Simulation summary

* SrHg7Zn8S16 in P1, (2-15) surface: r2SCAN E_surf 0.29 J/m²
* (211) NaCl-type HV surface: r2SCAN E_surf 2.13 J/m²
* Sc7W12TcO48 in P1: r2SCAN (remark: the magnetic order is undecided) largest local moment 1.15 μB, net magnetization 0.02 T, magnetic energy difference ΔE = E_other − EFM (lowest-energy other order) 0.0 meV per magnetic atom
* CaN6 in Fddd, orthorhombic: HSE06 theoretical minimum direct energy gap 4.77 eV
* monoclinic Dy2O3 in C2/m, monoclinic: r2SCAN modulus of elasticity in shear 71 GPa, elastic modulus 186 GPa [observed: Dy2O3 (Ia-3): Young's modulus 186 GPa (powder, sonic resonance); Dy2O3 (Mn2O3 type, Ia-3): shear modulus 64.4 GPa (polycrystal, 298 K, resonance)]
* (111) CuPSe surface in Pnma, orthorhombic: r2SCAN E_surf 0.45 J/m²
* Mo10Na6O33 in P-1, triclinic: PBE0 PBE0 band gap 5.14 eV
* CrLuMgS4 in Imma, orthorhombic: HSE06 theoretical energy band gap 2.42 eV
* HfRuSi in Ima2, orthorhombic: r2SCAN compression modulus 215 GPa
* Ag7B24NaO40 in P1, triclinic: r2SCANh theoretical band gap with SOC 3.76 eV, density ρ 4.21 g/cm^3, energy relative to competing phases 8 meV per atom
* (10-2) Ge4Ta3Zr2 surface in P21/c, monoclinic: r2SCAN E_surf 1.94 J/m²
* AgCuHgSe4Si in I-4, tetragonal, Bi atom occupying a Si lattice site (Bi_Si): the study of a defect (r2SCAN, along one configuration coordinate) full width at half maximum of the defect emission at room temperature 0.19 eV
* fayalite (Fe2O4Si): r2SCAN+rVV10 cell volume per atom 10.7 A^3/atom [observed: volume 10.98 Å³/atom (diffraction)]
* IrP2 in P21/c, monoclinic: r2SCAN+rVV10 formation energy from the elements -0.83 eV per atom
* Ru63Sn in Fmm2, orthorhombic, element: Sn: r2SCAN, calibrated ¹¹⁹Sn Mössbauer isomer shift 1.23 mm/s
* Heusler HfPd2Sn in Fm-3m, cubic: r2SCAN magnetic moment per atom 0.00 μB/atom
* monoclinic O2Zr in P21/c, monoclinic, Mo atom occupying a Zr lattice site (Mo_Zr): r2SCAN, against HSE06's band edges donor depth below Ec 2.40 eV, acceptor level position above Ev 4.66 eV, ionisation energy of the defect's deepest level with respect to the closer band edge 2.40 eV
* CuEr4S3 in Cmmm, orthorhombic, neutral Cu vacancy defect (Vac_Cu), Cu-rich conditions: r2SCAN formation enthalpy 0.43 eV
* (001) triclinic Al11Mn4 surface: RPBE energy of hydrogen adsorption with the revised Perdew–Burke–Ernzerhof (RPBE) functional -0.32 eV
* (001) HoKTe4 surface in P4/nbm, tetragonal, atoms: as cut: band alignment in G0W0 (on r2SCAN's bands) (remark: 4f levels left out) IP (G0W0) 1.60 eV, electron affinity from one-shot GW 0.65 eV
* YRu3B2 in P6/mmm: r2SCAN+rVV10 cell volume per atom 13.0 A^3/atom [observed: volume 13.13 Å³/atom (diffraction)]
* N4Sc4Zr in R-3m, rhombohedral: r2SCAN elongation of the Wulff shape 1, degree of flatness of the equilibrium particle shape 1.09, relative area of the most exposed facet family in the Wulff construction 83 %, weighted surface energy of the Wulff shape 1.412 J/m², E_f of a 5 nm nanoparticle -1.734 eV per atom, Wadell sphericity of the Wulff polyhedron 0.84
* BaO9Si3Ti in P-6c2, hexagonal: r2SCAN magnetic moment per atom 0.00 μB/atom
* Fe7Mn2 in P-3m1, trigonal, F interstitial defect (F_i): r2SCAN ΔV_rel(F_i) 13.6 Å^3, ΔM_tot of the cell on adding one F atom 1.51 μB